Calculated properties

With r2SCAN+D3(BJ)-ATM, we obtain for ScCuS2 (P3m1) a calculated energy band gap of 1.06 eV. When it is measured, the band gap is 2.05 eV (powder, diffuse reflection spectroscopy).

Calculations on the (110) surface plane of Ru2RhNi2Al5 intermetallic (P4mm) (slab thickness = 4.2 Å) with HSE06 yield a calculated energy band gap of 0.00 eV.

With PBEsol+SOC, we obtain for the (010) surface plane of lithium nickel oxide Li2NiO3 (C2/m) (slab thickness = 4.2 Å) a calculated energy band gap of 0.00 eV.

Calculations on a (010)-cut slab of PtAg3 intermetallic (parent-cubic {110} orientation, with a thickness of about 8 Å) with PBEsol yield a calculated energy band gap of 0.00 eV.

With HISS, we obtain for the (010) surface of GaTaO4 (Pbcn) (11.6 Å film) a calculated energy band gap of 5.72 eV. Experimentally, bulk GaTaO4 (P2/c) has a band gap of 4.61 eV (powder, diffuse reflectance).

With PBEsol, we obtain for a (001)-cut slab of LaCuIn2 intermetallic (ca. 11 Å thick, in the ordered crystal's own setting) a calculated energy band gap of 0.00 eV.

With optB86b-vdW, we obtain for a (110)-cut slab of ScPt2In intermetallic (≈7 Å thick, In → Sn substitution at the outermost In sites) a calculated energy band gap of 0.00 eV.

Calculations on ZrOTe (P4/nmm) with HISS+SOC yield a calculated energy band gap of 1.32 eV.

With sX-LDA, we obtain for weissbergite (TlSbS2) (P-1) a calculated energy band gap of 1.74 eV. Experimentally, it has a band gap of 1.42 eV (thermal gap, conductivity vs temperature).

Calculations on the (11-20) surface plane of lanthanum lutetium oxide LaLuO3 (P3m1) (slab thickness = 5.6 Å) with PBEsol yield a calculated energy band gap of 2.51 eV. In experiments on LaLuO3 (Pnma), the optical gap is 5.6 eV (at an unstated temperature, on a single crystal).

Calculations on Cd4ZnS5 (Imm2) with HSEsol yield a calculated energy band gap of 2.08 eV.

With GW (G₀W₀@r2SCAN), we obtain for LiB6C (Amm2) a calculated energy band gap of 2.54 eV.

With mBEEF, we obtain for a (100)-cut slab of hafnium niobium silicide HfNb2Si2 (ca. 10 Å thick, in the ordered crystal's own setting) a calculated energy band gap of 0.00 eV.

Calculations on a (110)-cut slab of Ga2NP (film thickness ~9 Å, plane indexed on the ordered lattice, As replacing the outermost P atoms) with r2SCAN-L yield a calculated energy band gap of 1.56 eV.

Calculations on the (110) surface plane of ordered Hf0.25Zr0.75N (P4/mmm) (slab thickness = 11.4 Å) with PBEsol yield a calculated energy band gap of 0.00 eV.

Calculations on a (001)-cut slab of Mg2Pd4Sn3 intermetallic (film thickness ca. 9 Å, {0001} surface in the underlying hexagonal setting, Pb substitution at the outermost Sn positions) with optB88-vdW yield a calculated energy band gap of 0.00 eV.

With HSE06, we obtain for SnCa6SiO2 (I4/mmm) a calculated energy band gap of 0.45 eV.

Calculations on AgCu7 intermetallic (P4/mmm) with r2SCAN+D3(BJ) yield a calculated energy band gap of 0.00 eV.

With HSE06, we obtain for the (010) surface plane of tantalum molybdenum nitride TaMoN (Cm) (slab thickness = 4.4 Å) a calculated energy band gap of 0.00 eV.

With r2SCAN+D4, we obtain for Ga4N2PAs (Cm) a calculated energy band gap of 0.00 eV.

Calculations on the zirconium iron silicide ZrFe4Si2 (P4_2/mnm) with r2SCAN+rVV10 yield a calculated energy band gap of 0.00 eV.

With PBEsol+D3, we obtain for the (11-20) surface plane of cesium gold fluoride CsAuF6 (R-3m) (slab thickness = 8.1 Å) a calculated energy band gap of 1.91 eV.

Calculations on the (110) surface plane of MnCu3Al4 intermetallic (P4/mmm) (slab thickness = 8.2 Å) with HISS yield a calculated energy band gap of 0.00 eV.

With HSEsol, we obtain for CuGaOS (P21/c) a calculated energy band gap of 1.10 eV.